DFT results

NbAg₂ (space group No. 191), on the lattice of NbCu2 by MACE-MPA-0 (machine-learned potential) → bulk modulus 407 GPa
Al₃P₂Sb (space group No. 71) by HSE06 hybrid DFT (remark: doubtful: it includes the strain energy of another functional's geometry) → formation energy -0.22 eV per atom
BaNiO₂ (space group No. 63), +2.4% biaxial strain in the (100) plane by HSE06 hybrid DFT → volume 16.3 Å³ per atom [expt.: unstrained BaNiO2 (Cmcm): volume 15.66 Å³/atom (diffraction)]
PrSeCl (space group No. 129) by PBEsol+D3(BJ) → largest spin moment on one atom 2.320 μB
C₈H₆I₄ (space group No. 2), at 6 GPa by PET-OMAD-S+D3(BJ) (machine-learned potential) → lowest optical phonon at the zone centre (negative if imaginary) 46.45 cm⁻¹
Cs3Rb2CuBiSb (space group R3m), at 2 GPa by GLLB-SC → mean electron effective mass 0.23 electron masses
CaSn2Bi2 (space group R-3m), -3% biaxial strain in the (10-10) plane by PET-OMAD-S (machine-learned potential) → energy relative to the unstrained cell 10.22 meV/atom, mean in-plane stress, positive in tension -1.756 GPa
In2Si2O7 (space group C2/m) by PET-OMAD-S (machine-learned potential) → volume 12.0 Å³ per atom [expt.: volume 11.89 Å³/atom (300 K, diffraction)]
pyrochlore Bi₂Sn₂O₇ (space group No. 227) by GGA-PBEsol → volume 13.6 Å³ per atom
NbRh2Zn (space group I4/mmm) by r2SCAN meta-GGA → density of states within about 0.2 eV of the Fermi level 0.350 states/eV per atom, mean Fermi velocity 5.926 10⁵ m/s
BiTe (space group No. 216) by RPA@r2SCAN → formation energy 0.35 eV per atom [expt.: BiTe (P-3m1): formation enthalpy -34 kJ/mol (298 K, EMF of concentration cells)]
Fe₃Al₅ (space group No. 123) by GGA-PBEsol → bulk modulus 163 GPa